First-principles data

Q: What does LDA give for TiGa3AlO8 (space group Cm) (remark: doubtful: it includes the strain energy of another functional's geometry)?
A: The energy relative to the composition-weighted average of Ga4TiO8 and Al4TiO8 in their C2/m forms is -0.494 meV/atom.

Q: What does TASK give for MoCs2OF5 (space group I4mm) (-3.6% (001) biaxial strain, out-of-plane dimension fixed)?
A: The net spin moment is 0.1 μB per atom.

Task: estimate the PBEsol result for ZnRa2F6 (space group P-3m1) (remark: without LO-TO splitting).
Answer: highest optical phonon frequency at Γ 428 1/cm

Experimentally, unstrained MnPd (Pm-3m) has a volume of 15.63 Å³/atom (diffraction).
Q: What does HISS give for B2 MnPd (space group Pm-3m) (-1% biaxial strain in the (110) plane) (remark: not the ground state)?
A: The cell volume per atom is 16 Å3/atom.

Task: estimate the MACE-MPA-0 (machine-learned potential) result for Nb2ZrC2 (space group R-3m).
Answer: elastic stiffness c44 88.45 GPa, Voigt-Reuss-Hill Poisson ratio ν_VRH 0.298, longitudinal sound velocity v_l (polycrystalline) 7.342 km s⁻¹, transverse sound velocity v_t of the polycrystalline aggregate 3.938 km s⁻¹ and Debye temperature (elastic) 547.9 K

Task: estimate the HSE06 result for PdMn3 (space group Pm-3m).
Answer: theoretical bandgap 0.0 eV

Task: estimate the GFN1-xTB (tight binding) result for InAlP2 (space group P-4m2) (at 2 GPa) (remark: without LO-TO splitting).
Answer: highest optical phonon frequency at Γ 392 1/cm

Q: What does HSE06 give for In2Cs (space group Imma)?
A: The DOS within ~0.2 eV of E_F is 0.700 states/eV per atom, the shear modulus (VRH average) is 7.48 GPa, the isotropic Young's modulus in the Voigt–Reuss–Hill (VRH) scheme is 19.47 GPa, the Voigt-Reuss-Hill Poisson ratio ν_VRH is 0.301, the longitudinal sound velocity v_l (polycrystalline) is 2.208 km s⁻¹ and the transverse sound velocity v_t of the polycrystalline aggregate is 1.177 km s⁻¹.

Task: estimate the LDA result for AgRb3I2 (space group Immm).
Answer: E_form -1.1 eV per atom

Q: What does r2SCAN+D4 give for Ca3S2Te (space group P-3m1) (-1.5% (0001) biaxial strain)?
A: The elastic strain energy is 3.965 meV/atom and the average in-plane stress (σ_xx + σ_yy)/2 (tensile > 0) is -1.607 GPa.

Q: What does r2SCAN give for Al3In2CuY3 (space group P-62m)?
A: The DOS within ~0.2 eV of E_F is 0.430 states/eV per atom.

As measured, unstrained SiS2 (bulk chain structure of edge-sharing tetrahedra, Ibam) has a highest zone-centre phonon of 630 cm⁻¹ (Raman).
Task: estimate the r2SCAN+D3(BJ) result for orthorhombic silicon disulfide (under uniaxial strain of -3% in the [100] direction) (remark: without LO-TO splitting).
Answer: highest optical phonon frequency at Γ 627 1/cm

Q: What does HSE06 give for LaBa3O4 (space group I4/mmm)?
A: The theoretical bandgap is 0.0 eV.

Task: estimate the PET-OMat-S (machine-learned potential) result for La2NdYPd4 (space group Cm).
Answer: B_0 69 GPa

Q: What does r2SCAN give for K2NiF4-type Ca2SiO4 (space group I4/mmm)?
A: The static dielectric constant κ is 15.

Task: estimate the BLYP result for LiNa2I3Br6 (space group C2/m).
Answer: E_form -0.9 eV per atom